Q: What does MACE-MPA-0 (machine-learned potential) give for Ta₂W₃N₅ in Cm, no. 8 (biaxially strained by +1.5% in the (010) plane)?
A: The strain energy is 8.664 meV/atom and the average of the two in-plane principal stresses (tension taken as positive) is 8.738 GPa.

Task: estimate the HSE06@PBE result for HfO₂ (hafnium oxide) in P4₂/nmc, no. 137 (biaxially strained by -3.6% in the (100) plane).
Answer: theoretical minimum direct band gap 6.248 eV
Experimentally, unstrained HfO2 (phase not stated) has a smallest direct gap of 5.9 eV.

Task: estimate the r2SCAN+rVV10 result for Sc₇AlN₈ in Cmmm, no. 65 (remark: doubtful: it includes the strain energy of another functional's geometry).
Answer: ΔHf -2.14 eV atom⁻¹

Q: What does PBEsol give for CrWN₂ in P6̄m2, no. 187 (biaxially strained by -1.5% in the (0001) plane) (remark: doubtful)?
A: The average of the two in-plane principal stresses (tension taken as positive) is -11.94 GPa.

Q: What does SevenNet-l3i5 (machine-learned potential) give for wurtzite InAs in P63mc?
A: The volume is 29.5 Å^3/atom.
Experimentally, InAs (F-43m) has a volume of 27.79 Å³/atom (diffraction).

Q: What does r2SCAN give for Au (gold) in Fm3̄m, no. 225?
A: The bulk elastic modulus is 155 GPa.
In the lab, it shows a bulk modulus of 173.2 GPa (300 K).

Q: What does PBEsol give for Co5Cu in P-62m (+3.6% uniaxial strain along [1-100], other dimensions held)?
A: The N(E) within ~0.2 eV of EF is 0.771 states/eV per atom, the spin polarization around the Fermi energy is -60.00 %, the largest on-site spin moment is 1.722 μ_B and the strain energy is 12.97 meV/atom.

Task: estimate the LDA result for WMoSe₂Te₂ in P6̄m2, no. 187 ((0001) in-plane biaxial strain of +1.5%, no out-of-plane cell relaxation) (remark: doubtful: the gap is so narrow that the bands may be inverted).
Answer: electron effective mass m* 0.64 m_e

Task: estimate the PBE result for CuZrN₂ in R3̄m, no. 166.
Answer: N(E) within ~0.2 eV of EF 0.788 states/eV per atom, average Fermi velocity 2.780 10⁵ m/s, spin polarization around the Fermi energy -38.89 % and largest on-site spin moment 0.305 μ_B

Q: What does CHGNet 0.3.0 (machine-learned potential) give for ZrOHCl in Pmm2 (remark: doubtful: it relaxed to a cell whose proportions differ from the given one's by over 8%)?
A: The volume is 14.0 Å^3/atom.

Q: What does HSE06 give for FeTe (iron telluride) in Fm3̄m, no. 225 (remark: not the ground state)?
A: The largest on-site spin moment is 3.463 μ_B.
In experiments on FeTe (P4/nmm), the ordered moment is 2.3 μB (for Fe, approximate).

Q: What does PBEsol give for BaMgHfZrO₆ in Pmmm, no. 47?
A: The density is 6.273 g/cm³, the mean nearest-neighbour distance is 2.226 Å, the unit cell dimension a is 4.112 Å, the unit-cell edge length b is 5.826 Å, the c-axis lattice parameter is 5.827 Å and the average distance from the Mg site to its 12 nearest neighbors is 2.894 Å.